Simulation summary

We ran HSE06 on hexagonal NaLiTe (P-62m) and found that its calculated lowest direct band-gap energy E_dir is 3.145 eV.
We ran PBE0 on monoclinic Ba₂CN₂BrI (Cm) (pressure: 1.5 GPa) and found that its calculated lowest direct band-gap energy E_dir is 5.826 eV.
We ran HSEsol on monoclinic PbCd₂SeTe₂ (Cm) (uniaxial strain ∥ [010]: -1.5%) and found that its calculated lowest direct band-gap energy E_dir is 2.128 eV.
When monoclinic OsRuP₄ (P2/m) (same cell size and shape as OsRuAs₄) is calculated with HSE06, the calculated lowest direct band-gap energy E_dir is 1.597 eV.
We ran r2SCAN+D4+SOC on monoclinic ordered Ba₁.₅Sr₀.₅MgS₃ (Cm) and found that its calculated lowest direct band-gap energy E_dir is 2.745 eV.
We ran CAM-B3LYP on NaIrS2 (R-3m) and found that its calculated lowest direct band-gap energy E_dir is 5.209 eV.
When trigonal NaAlSe₂ (P-3m1) is calculated with DSH, the calculated lowest direct band-gap energy E_dir is 3.625 eV.
When GaAl2N3 (I4/mmm) is calculated with HSE06, the calculated lowest direct band-gap energy E_dir is 5.027 eV. When GaAl2N3 (alloy, P63mc) is measured, the band gap is 4.87 eV (film, optical transmittance and reflectance).
When hexagonal MoN₂ (P-6m2) (biaxially strained by -3% in the (0001) plane, cell otherwise fixed) is calculated with HSE06, the calculated lowest direct band-gap energy E_dir is 1.926 eV.
We ran HSE06+D3(BJ) on orthorhombic Au₂SiTe₃ (Cmc2₁) and found that its calculated lowest direct band-gap energy E_dir is 1.213 eV.
When trigonal Ge₂Si (P-3m1) is calculated with TASK, the calculated lowest direct band-gap energy E_dir is 1.068 eV.
When HfPbGe2O8 (Cmm2) is calculated with HSE06, the calculated lowest direct band-gap energy E_dir is 2.528 eV.
We ran HSE06 on rhombohedral ordered Mg₀.₇₅Hg₀.₂₅S₀.₅Se₀.₅ (R3m) and found that its calculated lowest direct band-gap energy E_dir is 2.119 eV.
When Ag2Bi2S3Se (C2) (on the lattice of Ag2Tl2S3Se) is calculated with TPSSh, the calculated lowest direct band-gap energy E_dir is 1.106 eV.
When FrKF2 (R-3m) (-3.6% biaxial strain in the (0001) plane) is calculated with r2SCAN, the calculated lowest direct band-gap energy E_dir is 6.065 eV.
When trigonal B₂NP (P3m1) (biaxially strained by +2% in the (10-10) plane) is calculated with HSEsol, the calculated lowest direct band-gap energy E_dir is 1.519 eV, the strain energy Es is 12.99 meV atom⁻¹ and the avg. in-plane stress (+ = tension) is 11.87 GPa.
When monoclinic NbOClBr₂ (C2) is calculated with DD-r2SCANH, the calculated lowest direct band-gap energy E_dir is 3.972 eV.
When monoclinic ordered PbS₀.₇₅Te₀.₂₅ (C2/m) is calculated with HSE03, the calculated lowest direct band-gap energy E_dir is 0.864 eV.
We ran HSE06 on Be2Cd2ZnHgS6 (Cm) (+2.25% shear strain between [100] and [010]) and found that its calculated lowest direct band-gap energy E_dir is 2.354 eV.
We ran evGW@r2SCAN on monoclinic Ba₂SrMgS₄ (P2/m) and found that its calculated lowest direct band-gap energy E_dir is 3.931 eV.
We ran r2SCAN+D3(BJ) on Na3Ba3P2Sb (P-62m) and found that its calculated lowest direct band-gap energy E_dir is 1.212 eV.
We ran PBEsol on Mg2Zn3O5 (I-4m2) (-3% biaxial strain in the (001) plane, other dimensions held) and found that its calculated lowest direct band-gap energy E_dir is 1.410 eV. Measurements on Zn0.6Mg0.4O (alloy, wurtzite, P63mc) find an optical gap of 4.35 eV (film, 298 K, direct-gap plot, excitonic edge, barrier layer, optical transmittance).
We ran evGW0@r2SCAN on HfSnSSe3 (Cm) and found that its calculated lowest direct band-gap energy E_dir is 2.022 eV.
We ran HSE06+D3 on orthorhombic S (Cmme) (pressure: 8 GPa) and found that its calculated lowest direct band-gap energy E_dir is 0.992 eV.
When Zr3S5Se (R3) is calculated with HSE06+D3(BJ), the calculated lowest direct band-gap energy E_dir is 1.961 eV.
When monoclinic Sn₂O₃ (P2₁/c) (biaxially strained by -0.75% in the (001) plane) is calculated with HSE06, the calculated lowest direct band-gap energy E_dir is 2.309 eV.
When Ga4SiGe3O14 (R-3m) is calculated with HSE06, the calculated lowest direct band-gap energy E_dir is 2.834 eV.
We ran HSE06 on orthorhombic ordered In₀.₅Al₀.₅P₀.₅As₀.₅ (Pmm2) and found that its calculated lowest direct band-gap energy E_dir is 1.868 eV.
When rhombohedral KLaS₂ (R-3m) (uniaxial strain ∥ [1-100]: -1.5%) is calculated with HSE06, the calculated lowest direct band-gap energy E_dir is 3.759 eV, the strain energy Es is 1.440 meV atom⁻¹ and the uniaxial normal stress (compression negative) is -1.055 GPa.
When Ca2MgTe3 (P-3m1) is calculated with GW (G0W0 from r2SCAN), the calculated lowest direct band-gap energy E_dir is 3.990 eV.
When tetragonal ordered ZnSn₀.₅Ge₀.₅P₂ (I-4) (shear strain of +3.6% between the [100] and [001] directions) is calculated with PBEsol+D3(BJ), the calculated lowest direct band-gap energy E_dir is 0.902 eV.
When AgCuAl2S4 (I-42m) (on the lattice of AgCuAl2Se4) is calculated with HISS, the calculated lowest direct band-gap energy E_dir is 2.692 eV.